DFT results

1T-ZrSe2 in P-3m1 by PBEsol => lattice parameter a 3.733 Å, unit-cell edge length c 6.136 Å; vs lab value: a = 3.8, c = 6.19 Å (CdI2 type (C6))
perovskite terbium scandate by r2SCAN+rVV10 => volume per atom 12 Å³ per atom; vs lab value: volume 12.39 Å³/atom (diffraction)
hexagonal lutetium manganite in P6₃cm, hexagonal by rev-vdW-DF2 => bulk elastic modulus 167 GPa
Rb₄Ge(P₂Se₆)₂ in Pca2₁, orthorhombic by revPBE+D3 => lattice parameter a 14.015 Å, lattice parameter b 7.170 Å, unit-cell edge length c 24.081 Å; vs lab value: a = 14.188, b = 7.357, c = 24.291 Å (293 K, diffraction, on the paper's own axes)
fersmite (calcium metaniobate) by rVV10 => theoretical Eg (direct) 3.75 eV
half-Heusler HoNiSb by HSEsol (remark: 4f levels left out) => theoretical Eg (direct) 1.60 eV
rutile ferrous fluoride in P4₂/mnm, tetragonal by PBE0 => lattice parameter a 4.720 Å, unit-cell edge length c 3.310 Å; vs lab value: a = 4.697, c = 3.309 Å (rutile)
monoclinic KLuW by MS2 => ΔHf -2.6 eV atom⁻¹
stannite CCoTS by PBE => lattice parameter a 5.416 Å, unit-cell edge length c 10.737 Å; vs lab value: a = 5.396, c = 10.789 Å (X-ray powder diffraction)
ZnSc₂S₄ in Fd3̄m, cubic by LAK => volume per atom 21 Å³ per atom
vanadium(III) chloride in R3̄, rhombohedral by PBE+U => theoretical Eg (direct) 1.36 eV; vs lab value: VCl3 (R-3): band gap 2.08 eV (film, 1 layer, 4.3 K, scanning tunnelling spectroscopy)
yttrium indium oxide in P6₃cm, hexagonal by B3LYP => volume per atom 14 Å³ per atom; vs lab value: volume 13.86 Å³/atom (diffraction)
rock-salt calcium telluride in Fm3̄m, cubic, cell and ions relaxed in r2SCAN+rVV10 by G0W0 and the Bethe-Salpeter equation, for the lowest exciton, which may be dark or indirect (remark: estimated for the indirect exciton, with the direct one at 4.18 eV) => theoretical optical (excitonic) gap 3.00 eV; vs lab value: optical gap 4.1 eV
ZrPt in Cmcm by HSE06 => ΔHf -1.3 eV atom⁻¹; vs lab value: formation enthalpy -190 kJ/mol
hexagonal diiron phosphide by r2SCAN+rVV10 => polycrystalline shear modulus G 120 GPa, Young's modulus of a randomly oriented polycrystal 308 GPa, Poisson's ratio (polycrystalline average) 0.280, single-crystal elastic constant C11 397 GPa, single-crystal elastic constant C12 161 GPa, single-crystal elastic constant C13 159 GPa
V6O13 in C2/m by r2SCAN+D4 => polycrystalline shear modulus G 75.2 GPa, Young's modulus of a randomly oriented polycrystal 199 GPa, Poisson's ratio (polycrystalline average) 0.324, single-crystal elastic constant C11 328 GPa, single-crystal elastic constant C12 163 GPa, single-crystal elastic constant C13 104 GPa
terbium iron garnet (Tb₃Fe₅O₁₂) by vdW-DF3-opt2 => bulk elastic modulus 159 GPa
LBO (lithium triborate) by PBE => theoretical band gap 6.4 eV; vs lab value: band gap 7.78 eV (298 K, direct)
MgNi₃C in Pm3̄m, cubic by vdW-DF3-opt2 => spin moment of nickel 0.00 Bohr magnetons
zinc indium telluride in I4̄, tetragonal by r2SCAN+D3 => volume per atom 33 Å³ per atom
antifluorite sodium selenide by revPBE+D3 => volume per atom 25 Å³ per atom; vs lab value: volume 26.31 Å³/atom (diffraction)
hexagonal lanthanum oxysulfide by rVV10 => lattice parameter a 4.084 Å, unit-cell edge length c 6.998 Å; vs lab value: a = 4.051, c = 6.943 Å (A-type rare earth oxide)
monoclinic bismuth iron molybdate by revPBE+D3 (remark: D3 may have made this false) => ΔHf -1.6 eV atom⁻¹
Re₃B in Cmcm, orthorhombic by vdW-DF2 => lattice parameter a 2.955 Å, lattice parameter b 9.574 Å, unit-cell edge length c 7.518 Å; vs lab value: a = 2.89, b = 9.313, c = 7.258 Å (diffraction, on the paper's own axes)
corundum-type Mg₄Ta₂O₉ in P3̄c1, trigonal by HSEsol => high-frequency dielectric constant ε∞ 3.49
LiOH in P4/nmm by HSE06 => theoretical band gap 5.8 eV
rhombohedral potassium iodate in R3m, rhombohedral, r2SCAN-D4 optimized structure by r²SCAN (remark: of the electrons alone, at long wavelengths) => real part of the refractive index 1.87, birefringence Δn 0.144; vs lab value: KIO3 (P1): refractive index 1.8343 (at 589 nm, greatest principal value)
clinopyroxene calcium magnesium metasilicate by r²SCAN => single-crystal elastic constant C44 84.2 GPa, single-crystal elastic constant C66 78.0 GPa
ilmenite-type nickel titanium oxide by optB88-vdW => volume per atom 10 Å³ per atom; vs lab value: volume 10.11 Å³/atom (diffraction)
BaMn2Sb2 in I4/mmm by LAK => ΔHf -0.7 eV atom⁻¹
potassium tetracyanocadmate in Fd3̄m, cubic by vdW-DF-cx => volume per atom 24 Å³ per atom; vs lab value: volume 24.06 Å³/atom (diffraction)
C15 ZrZn2 in Fd-3m by LDA => spin moment of zirconium 0.20 Bohr magnetons